DFT results

r2SCAN+D3(BJ) predicts that monoclinic Hf2TiSe5S [#8] has a mean atomic volume of 24 Å³/atom.
LDA gives hexagonal Ta4W3 [#191] a mean atomic volume of 17 Å³/atom.
MS-PBEl gives cubic TaC (under biaxial strain of -1.5% in the (110) plane) a mean atomic volume of 11 Å³/atom. When unstrained TaC (Fm-3m) is measured, the volume is 11.04 Å³/atom (diffraction).
N12-SX predicts that Ca2MgNAs [P4/mmm] has a mean atomic volume of 19 Å³/atom.
r2SCAN+SOC predicts that trigonal SrCa2Bi2 [#164] has a mean atomic volume of 38 Å³/atom.
r²SCAN predicts that tetragonal CsAuC2 [#123] has a mean atomic volume of 30 Å³/atom.
r²SCAN predicts that orthorhombic Ag2InCl3 [#71] has a mean atomic volume of 26 Å³/atom.
GGA-PBEsol predicts that trigonal MoW2AlN4 [#156] has a mean atomic volume of 11 Å³/atom.
OFR2 predicts that cubic PdCu4Sb [#216] (external pressure of 8 GPa) has a mean atomic volume of 13 Å³/atom.
PET-OMAD-S (machine-learned potential) predicts that cubic La2AgSi [#225] has a mean atomic volume of 25 Å³/atom.
r²SCAN gives Ba2CuS3 [Immm] a mean atomic volume of 27 Å³/atom.
r²SCAN gives Hf4SbC2As [P-6m2] a mean atomic volume of 17 Å³/atom.
Tersoff (force field) gives tetragonal Ge3Si [#115] a mean atomic volume of 22 Å³/atom.
r2SCAN-L gives hexagonal ZrAuZn [#194] a mean atomic volume of 18 Å³/atom.
r²SCAN predicts that rutile VO2 [#136] (external pressure of 4.5 GPa) has a mean atomic volume of 10 Å³/atom. Experimentally, VO2 (P42/mnm) at ambient pressure has a volume of 9.77 Å³/atom (diffraction).
r²SCAN predicts that Zn6MgS6Se [R3m] has a mean atomic volume of 20 Å³/atom.
r²SCAN gives orthorhombic SnSi3 [#42] a mean atomic volume of 25 Å³/atom.
r2SCAN+D3(BJ)-ATM predicts that tetragonal YAsV2O8 [#119] has a mean atomic volume of 13 Å³/atom.
PET-MAD-S 1.6 (machine-learned potential) gives tetragonal Be2Hg2ZnS5 [#119] (-1.2% uniaxial deformation along [110]) a mean atomic volume of 20 Å³/atom.
GGA-PBEsol gives monoclinic Mg2Ge2P3N [#5] a mean atomic volume of 19 Å³/atom.
r2SCAN+SOC gives TiAgGa [P4/nmm] a mean atomic volume of 16 Å³/atom.
GGA-PBEsol predicts that Ca6Sn2NF [Fm-3m] has a mean atomic volume of 23 Å³/atom.
r²SCAN gives orthorhombic TaZrC2 [#59] a mean atomic volume of 12 Å³/atom.
r2SCAN+D3(BJ) gives Na2ThBr6 [P-31m] a mean atomic volume of 33 Å³/atom.
GGA-PBEsol gives WVSiGe [Pmm2] a mean atomic volume of 14 Å³/atom.
CHGNet 0.3.0 (machine-learned potential) gives famatinite InGa3As4 (external pressure of 3 GPa) a mean atomic volume of 24 Å³/atom.
GGA-PBEsol predicts that trigonal CuAu [#164] has a mean atomic volume of 15 Å³/atom. In experiments on CuAu (P4/mmm), the volume is 14.39 Å³/atom (diffraction).
revTPSS gives trigonal InAl3Sb2P2 [#156] a mean atomic volume of 26 Å³/atom.
r2SCAN+D3(BJ) predicts that 1T-HfS2 [P-3m1] (at 4.5 GPa) has a mean atomic volume of 20 Å³/atom.
SOGGA gives In2Ga3NAs4 [R3m] a mean atomic volume of 22 Å³/atom.
r2SCAN+SOC gives monoclinic Nb10SnPb [#12] (-2.25% uniaxial deformation along [100]) a mean atomic volume of 19 Å³/atom.
PET-OMat-S+D3(BJ) (machine-learned potential) gives tetragonal CsBeP [#129] a mean atomic volume of 23 Å³/atom.